Computed values

formula  symmetry  system  method  remark  result  measured
MnCoPt$_{3}$Ni$_{3}$  No. 25  -  PW91  -  total magnetic moment per atom 1.09 μ_B/atom  -
TiWS3Se  P3m1  -0.75% biaxial strain in the (0001) plane  DFT-PBE  -  calculated E$_{g}$ 0.00 eV  -
MgHg$_{2}$ZnS$_{4}$  No. 25  -  DFT-PBEsol  -  E$_{f}$ -0.63 eV atom⁻¹  -
δ-TiH$_{2}$  No. 225  -  DFT-PBEsol  -  density of electronic states g(E) within roughly 0.2 eV on either side of the Fermi level 0.580 states/eV per atom; average Fermi velocity 1.907 10⁵ m/s  -
SnSTe  P3m1  -  rVV10  -  density of electronic states g(E) within roughly 0.4 eV on either side of the Fermi level 0.486 states/eV per atom  -
Nb$_{3}$Mo$_{3}$Co$_{7}$  No. 160  ε = +2% along [0001], all other strain components zero  DFT-r2SCAN  -  density of electronic states g(E) within roughly 0.4 eV on either side of the Fermi level 1.173 states/eV per atom; strain energy 7.456 meV atom⁻¹; tension-positive uniaxial stress 8.972 GPa  -
VNbTe$_{4}$  -  two-dimensional (2D) nanosheet  DFT-PBE  -  total magnetic moment per atom 0.28 μ_B/atom  -
Lu2GaScSe6  P-6m2  -  DFT (LDA)  -  mean atomic volume 25.1 Å^3/atom  -
Sn2CGe  Pmn21  -  PW91  -  density of electronic states g(E) within roughly 0.2 eV on either side of the Fermi level 0.076 states/eV per atom  -
ZnSnPAs  No. 25  ε = +1% along [010], all other strain components zero  PET-OMat-S (machine-learned potential)  without LO-TO splitting  highest Γ-point phonon frequency 298 cm⁻¹  -
ScNbGa$_{2}$Sb$_{2}$  No. 38  +2.4% equibiaxial strain in (001)  DFT-PBEsol  -  lattice parameter a 4.026 Å; b-axis length 4.036 Å; length of lattice vector c 14.73 Å; mass density 7.227 g/cm3; mean nearest-neighbour distance 2.846 Å; shortest center-to-vertex distance in the Nb coordination polyhedron 2.905 Å  -
MnCoAlSi  No. 216  ε = +1.5% along [111], all other strain components zero  DFT-PBE  without LO-TO splitting  highest Γ-point phonon frequency 361 cm⁻¹  -
LiPtCd$_{2}$  No. 225  -  DFT-r2SCAN  -  mean atomic volume 17.2 Å^3/atom  -
Mg$_{2}$SSe  No. 8  -  DFT-PBEsol  -  mass density 2.732 g/cm3; mean nearest-neighbour distance 2.480 Å; lattice parameter a 15.00 Å; b-axis length 4.124 Å; length of lattice vector c 7.134 Å; lattice parameter β (conventional cell) 118.4 degrees  -
TiGe  F-43m  -  DFT-PBEsol  -  mean atomic volume 23.9 Å^3/atom  -
Li$_{2}$BaTa$_{2}$O$_{7}$  No. 139  uniaxial strain ε = +1.5% along [110]  SCAN  -  harmonic mean of the directional hole effective masses 1.444 m_0  -
TaW2MoS8  Pmm2  -  GFN1-xTB (tight binding)  -  frequency of the lowest Γ-point optical mode (negative values denote imaginary frequencies) 20.78 cm⁻¹  -
Ca$_{2}$ZrTiO$_{6}$  No. 123  keeping the Pb$_{2}$ZrTiO$_{6}$ lattice  DFT-PBE  -  calculated direct gap E$_{g}$,dir 1.921 eV  -
wurtzite BN  -  -0.75% equibiaxial strain in (0001)  B3PW91  -  calculated direct gap E$_{g}$,dir 10.29 eV  BN (hexagonal (layered), P63/mmc): smallest direct gap = 6.42 eV (film, 300 K, photocurrent excitation spectroscopy)
InGaSb$_{2}$  No. 156  -  DFT-PBE  doubtful  single-crystal elastic constant C44 18.37 GPa; ν$_{H}$ 0.262; H$_{V}$ (empirical estimate) 3.385 GPa; polycrystalline longitudinal sound velocity 3.604 km s⁻¹; shear sound speed (polycrystalline) 2.048 km s⁻¹; θ$_{D}$ from elastic constants 210.8 K  -
PbGe$_{3}$  No. 156  -  DFT (LDA)  doubtful: differences from other cells or methods may come from unequal k-meshes, smearings or other settings; without LO-TO splitting  highest Γ-point phonon frequency 262 cm⁻¹  -
LiNiO2  P-4m2  -  PET-OMat-S (machine-learned potential)  -  mean atomic volume 10.4 Å^3/atom  -
Bi$_{2}$Te$_{3}$  -  two-dimensional (2D) nanosheet  PET-OMat-S (machine-learned potential)  -  frequency of the lowest Γ-point optical mode (negative values denote imaginary frequencies) 33.54 cm⁻¹  -
NiBi2SiO6  R3  -  DFT-r2SCAN  -  m$_{e}$* 1.24 m_0  -
Sr$_{2}$CaTi$_{3}$O$_{9}$  No. 123  P = 4.5 GPa  DFT (LDA)  -  m$_{e}$* 0.51 m_0  -
Na2NbBiO6  R-3  -  mBJ  -  m$_{e}$* 0.42 m_0  -
Tl$_{2}$NCl  No. 31  keeping the In$_{2}$NCl lattice  HSE06@PBE  doubtful: the step to a band edge, which was taken from another method's bands, may not hold here  calculated E$_{g}$ 0.99 eV  -
Sc$_{3}$InN$_{4}$  No. 166  -1% equibiaxial strain in (0001)  DFT-PBEsol  -  mean atomic volume 11.4 Å^3/atom  -
SrCdAsI  No. 25  -  DFT-PBEsol  -  calculated E$_{g}$ 0.82 eV  -
TiBiFe2O6  R3  -  DFT-PBE  -  total magnetic moment per atom 0.01 μ_B/atom  -
La$_{2}$AuAgSb$_{4}$  No. 115  -  revPBE  -  mean atomic volume 27.6 Å^3/atom  -
Si$_{4}$Ge$_{3}$C  No. 215  under biaxial strain of +3% in the (001) plane, other dimensions fixed  r2SCAN+rVV10  -  density of states at the Fermi energy 0.041 states/eV per atom; strain energy 23.26 meV atom⁻¹; direction-averaged in-plane stress σ$_{ip}$ (positive for tension) 6.504 GPa  -